{"compound": "rock salt tin telluride", "space_group": "Fm-3m", "system": "[110] axis strained uniaxially by +2%", "method": "HSE06", "calculated band gap Eg [eV]": 0.18, "experiment": "unstrained SnTe (Fm-3m): band gap 0.2 eV"}
{"compound": "Sr4MgCdP2As2", "space_group": "Pm", "method": "TASK", "calculated band gap Eg [eV]": 1.96}
{"compound": "zinc blende Si₀.₅Ge₀.₅", "space_group": "F-43m", "method": "GFN1-xTB (tight binding)", "calculated band gap Eg [eV]": 0.34, "experiment": "Si0.5Ge0.5 (alloy, amorphous): optical gap 1.45 eV (film, hydrogenated a-Si,Ge:H, about 50 at.% Ge, glow discharge, Tauc plot)"}
{"compound": "ordered PbS₀.₅Se₀.₅", "space_group": "C2/m", "system": "biaxial ε∥ = -1%, (001) plane", "method": "LDA", "remark": "doubtful: the gap is so narrow that the bands may be crossed or inverted", "calculated band gap Eg [eV]": 0.08, "experiment": "unstrained PbS0.5Se0.5 (alloy, Fm-3m): band gap 0.33 eV (300 K)"}
{"compound": "SrNiBr₆", "space_group": "R-3m", "system": "with the lattice vectors of RaNiBr₆", "method": "PBEsol", "calculated band gap Eg [eV]": 0.00}
{"compound": "Ga₃Sb₂As", "space_group": "P-1", "method": "HSE06", "calculated band gap Eg [eV]": 0.59}
{"compound": "calcium disilicide", "space_group": "P4₃32", "method": "HSE06", "calculated band gap Eg [eV]": 0.00, "experiment": "CaSi2 (Cc type, tetragonal): band gap 0 eV (a metal, no gap)"}
{"compound": "Li₇TaO₆", "space_group": "R3", "method": "DD-RSH-CAM", "calculated band gap Eg [eV]": 8.04}
{"compound": "BaAlSn", "space_group": "P-6m2", "method": "HSE06", "calculated band gap Eg [eV]": 0.00}
{"compound": "chalcopyrite BeSiAs₂", "method": "HSE06", "calculated band gap Eg [eV]": 1.69}
{"compound": "AuGaTe₂", "space_group": "P3m1", "method": "HSE12s", "calculated band gap Eg [eV]": 0.00}
{"compound": "ordered In₀.₅Ga₀.₅Te", "space_group": "Cm", "method": "HSE06", "calculated band gap Eg [eV]": 0.74}
{"compound": "ordered Sc₀.₅Ga₀.₅YN₂", "space_group": "Cmmm", "method": "LDA", "calculated band gap Eg [eV]": 0.44}
{"compound": "TaW₃CN₃", "space_group": "P3m1", "method": "HSE06", "calculated band gap Eg [eV]": 0.00}
{"compound": "V₅Pt", "space_group": "P-1", "method": "PBEsol", "calculated band gap Eg [eV]": 0.00}
{"compound": "ScIn₂BN₄", "space_group": "C2/m", "method": "PBE0-1/3", "calculated band gap Eg [eV]": 2.43}
{"compound": "GaAl4P5", "space_group": "I-4", "method": "DD-PBE0", "calculated band gap Eg [eV]": 2.30}
{"compound": "As₂S₂Te", "space_group": "R3m", "method": "HSE06", "calculated band gap Eg [eV]": 1.23}
{"compound": "NaZn₂AlO₄", "space_group": "I-42m", "method": "r²SCAN", "calculated band gap Eg [eV]": 2.67}
{"compound": "MgRuGa", "space_group": "Pmmm", "system": "biaxial ε∥ = +1.6%, (100) plane", "method": "HISS", "calculated band gap Eg [eV]": 0.00}
{"compound": "Ag₂ZnSiS₃Se", "space_group": "Cm", "system": "with the lattice vectors of Ag₂CdSiS₃Se", "method": "DSH", "calculated band gap Eg [eV]": 2.00}
{"compound": "ordered RuGe₀.₂₅Si₀.₇₅", "space_group": "R3", "method": "HSE06", "calculated band gap Eg [eV]": 0.70}
{"compound": "ordered IrPTe₀.₇₅S₀.₂₅", "space_group": "R3", "system": "biaxial ε∥ = -3%, (0001) plane", "method": "PBEsol", "calculated band gap Eg [eV]": 0.54}
{"compound": "Li₂BeSiTe₄", "space_group": "I-4", "system": "P = 4 GPa", "method": "LDA", "calculated band gap Eg [eV]": 1.32}